crystal, symmetry, case, functional, remark, result, measured
Ba2ZrNbO6, P4/mmm, -2.4% biaxial strain in the (100) plane, PBE, -, density of states N(E) averaged over approximately E_F ± 0.2 eV 0.197 states/eV per atom, -
B2 RuAl, No. 221, -, PBEsol, -, density of states N(E) averaged over approximately E_F ± 0.2 eV 0.789 states/eV per atom; mean Fermi velocity ⟨v_F⟩ 5.600 10⁵ m/s; relative energy vs. the P213 polymorph -176.7 meV atom⁻¹, -
Pd2Au3Cu2Si3, No. 10, "uniaxially strained by +1.6% along [010], zero transverse strain", PBEsol, "doubtful: the k-mesh, or the interpolation on it, may be too coarse", density of states N(E) averaged over approximately E_F ± 0.2 eV 0.326 states/eV per atom, -
As2Sb2SeTe5, No. 6, -, HSE06, "doubtful: the step to a band edge, which was taken from another method's bands, may not hold here", theoretical minimum direct energy gap 0.366 eV, -
Cu3TaSe4, No. 215, -, PBEsol0, -, theoretical VBM–CBM gap 3.28 eV, band gap 2.35 eV
WMoSe2Te2, No. 187, -, PBE+D3(BJ), -, a-axis length 3.382 Å; unit-cell parameter c 13.19 Å; density 8.808 g/cm^3; average nearest-neighbor distance ⟨d_NN⟩ 2.626 Å, -
Nb2O5, No. 55, -, CHGNet 0.3.0 (machine-learned potential), doubtful: it relaxed to a cell whose proportions differ from the given one's by over 8%, cell volume per atom 18.5 Å³ per atom, Nb2O5 (C2/c): volume 11.91 Å³/atom (diffraction)
Co2Ir, I4/mmm, -, PBE, not the ground state, density 14.07 g/cm^3; average nearest-neighbor distance ⟨d_NN⟩ 2.518 Å; a-axis length 2.629 Å; Ir-site bond length averaged over the 12 nearest neighbours 2.617 Å, -
wurtzite BN, -, -, HSEsol, -, theoretical VBM–CBM gap 6.44 eV, "BN (phase not stated): band gap 6.4 eV (300 K, indirect)"
SnSSe, Pc, -, PBE+D3, doubtful: it relaxed to a cell whose proportions differ from the given one's by over 8%, cell volume per atom 29.6 Å³ per atom, -
GaS, -, sheet, PBE, -, valence band maximum below the vacuum level 6.22 eV, -
Sr2H3I, P-3m1, +1% uniaxial strain along [1-100], HSE06@PBE, -, theoretical minimum direct energy gap 3.590 eV, -
TaO2F, P4/mmm, -, r2SCAN, -, cell volume per atom 15.2 Å³ per atom, -
CdHgSTe, No. 156, -, PBE0, -, theoretical VBM–CBM gap 0.51 eV, -
Ti3MoSe4Te4, P3m1, -, rev-vdW-DF2, -, theoretical VBM–CBM gap 0.00 eV, -
CuNbO3, No. 167, -, LDA, -, conduction-band effective mass 0.51 m0, -
Lu3AlN, No. 221, -, MS2, -, theoretical VBM–CBM gap 0.00 eV, -
NaGaTe2, I4/mcm, -, MACE-MPA-0 (machine-learned potential), -, E_f -0.62 eV atom⁻¹, -
thortveitite-type Cd2As2O7, -, -, PET-MAD-S 1.6 (machine-learned potential), -, cell volume per atom 13.7 Å³ per atom, "volume 13.55 Å³/atom (293 K, diffraction)"
Si3Ge5, No. 8, -, PBEsol, -, cell volume per atom 21.8 Å³ per atom, -
SnGeTe2, -, "sheet, under an in-plane biaxial strain of +4%", LDA, -, "harmonic average of the effective mass of holes over crystal directions 0.232 m0; energy relative to the unstrained structure 27.10 meV atom⁻¹; average in-plane stress σ_2D (+ tensile, − compressive) 2.042 N/m", -
LaScB2O6, No. 148, "uniaxially strained by +1.5% along [11-20], zero transverse strain", r2SCAN, -, average nearest-neighbor distance ⟨d_NN⟩ 1.564 Å; distance from scandium to the closest atom in its first coordination shell 2.116 Å; maximum first-shell bond length around scandium 2.130 Å, -
Cd2SSe, No. 156, -, PET-MAD-S 1.6 (machine-learned potential), -, C44 12.94 GPa, -
Co2PtSi6, No. 164, -, PBEsol, -, cell volume per atom 13.7 Å³ per atom, -